DFT results

rhombohedral Sb2SSe2 [R-3m], 2D sheet, 1L / HSEsol / IP 5.8 eV
trigonal Y3NiCu2Al3 [P31m] / PBEsol+DMFT / largest long-lived d-shell local moment in the paramagnetic state 0.048 μ_B / largest instantaneous d-shell magnetic moment 0.991 μ_B
Y3Ru2Ge4 [C2/m] / HSE06 / calculated bandgap energy 0.0 eV
InSn3Te4 [P4/mmm], neutral In vacancy, 32-atom cell, from the pure elements / r2SCAN / formation energy E_f 0.4 eV
BaY4In5 [P4/mmm], (101) surface, 11.1 Å film / r2SCAN / surface energy 1.1 J/m^2
cubic HfPo(001) surface [Fm-3m], thickness t = 5.9 Å / GAM / work function 3.6 eV
Sn4PtS8Se2 [Cm], sheet, 1 layer / rVV10 / CBM depth below vacuum 5.2 eV
ScAlO3 perovskite, substitutional Ge impurity at the Al site, doped with 25% germanium / BEEF-vdW (remark: doubtful) / total magnetization of the cell 0.405 μ_B / maximum local spin moment 0.136 μ_B
orthorhombic InGa2As3 [C222_1], substitutional Si impurity at the Ga site (site 1 of 2), 1/8 substitution / r2SCAN / length of lattice vector a 5.864 Å / unit cell dimension b 17.23 Å / c lattice constant 5.849 Å / average distance from the impurity site to the 4 nearest atoms 2.424 Å / change in average atomic volume 0.371 %
In5AsSb4 [I-4], Te substituting for Sb, 1 in 12 / GAM (remark: doubtful) / energy of substitution -0.4 eV
Hf3ZrSeTe7, 2D sheet / r²SCAN+rVV10 / IP 4.9 eV
SnCoGe [F-43m], (110) surface, 14.5 Å film / LDA (remark: doubtful: the k-mesh, or the interpolation on it, may be too coarse) / electronic DOS in a window of about ±0.2 eV centered on the Fermi energy 0.623 states/eV per atom
CdPd8Te6 [Pm], middle pair / HSE06 (remark: doubtful: it includes the strain energy of another functional's geometry) / energy change ΔE on forming the pair from isolated defects 0.005 eV
A-site-ordered perovskite LaRu4Cu3O12 / r2SCAN / length of lattice vector a 7.451 Å [observed: a = 7.478 Å (295 K, powder X-ray diffraction)]
Sr2MnTe2F2 [P-4m2], Cr substituting for Mn, 1 in 4 / HSE06 / calculated widest band gap in the vicinity of the Fermi level 1.877 eV / calculated highest occupied to lowest unoccupied eigenvalue gap 0.000 eV / total magnetization of the cell 1 μ_B / maximum local spin moment 4.432 μ_B
tetragonal Ta5W4Pt(110) surface [P4/mmm], thickness t = 9.1 Å / HSE06 (remark: doubtful: it includes the strain energy of another functional's geometry) / surface energy 3.0 J/m^2